Calculated properties

ZrCu6Ga6 (C2/m), neutral Cu vacancy (site 1 of 2), 26-atom cell, from the pure elements | PET-OMat-S (machine-learned potential) | ΔE_f 0.7 eV
hexagonal AlGaO3 (P61, No. 169) | hybrid DFT (HSE06) | computed energy gap 5.3 eV [experiment: AlGaO3 (alloy, R-3c): band gap 6.45 eV (film, XPS energy-loss onset)]
monoclinic La8Sb4AsS3 (C2/m, No. 12) | DFT (r2SCAN) | average volume per atom 31 A^3/atom
trigonal FePd2O6 (P-31m, No. 162), two-dimensional crystal, 1L nanosheet | LDA+U | electron work function 7.4 eV
Pb4S3Se (Fmm2), neutral S-on-Se antisite, 32-atom cell, from the pure elements | N12 (remark: doubtful: it includes the strain energy of another functional's geometry) | ΔE_f 0.0 eV
orthorhombic BaCuGa2 (Cmcm, No. 63), (001) surface, film 10.6 angstroms in thickness | HSE12s | computed energy gap 0.0 eV
tetragonal Mg5Sc3 (I4/mmm, No. 139), neutral V(Sc) (14-fold site), supercell of 32 atoms, under magnesium-rich conditions | DFT (r2SCAN) | ΔE_f 1.2 eV
trigonal HfZrSbAs (P-3m1, No. 164), (11-20) surface, film 3.9 angstroms in thickness | DFT (r2SCAN) | surface energy per unit area 1.0 J/m²
tetragonal In4GaAs5 (I-4, No. 82), (100) surface, film 14.2 angstroms in thickness | MS0 | ionization potential 4.7 eV
tetragonal Ru2Co3Al5 (P4/mmm, No. 123) | r2SCAN+rVV10 | average volume per atom 12 A^3/atom
trigonal TaSn3S2Se6 (P3m1, No. 156) | SCAN+rVV10 | average DOS within approximately ±0.4 eV of the Fermi level 0.204 states/eV per atom
hexagonal RbK2Bi (P-6m2, No. 187), (11-20) surface, film 6.2 angstroms in thickness | hybrid DFT (HSE06) | computed lowest direct bandgap 0.377 eV
TaFePt2 (I4/mmm), neutral Ta vacancy, 36-atom cell, from the pure elements | PET-OMat-S (machine-learned potential) | ΔE_f 2.9 eV
RuNi2Cu (R3m), (11-20) surface, 5.1 Å film | DFT (r2SCAN) (remark: doubtful) | net spin moment 0.7 Bohr magnetons per atom
SrCa2WN4 (Pmn21), neutral W vacancy, 32-atom cell, from the pure elements | TPSS (remark: doubtful: it includes the strain energy of another functional's geometry) | ΔE_f 7.6 eV
MgLa3Bi5 (P63/mcm), Pb substituting for Bi (8-fold site), 1 in 20 | DFT (r2SCAN) | average DOS within approximately ±0.4 eV of the Fermi level 0.548 states/eV per atom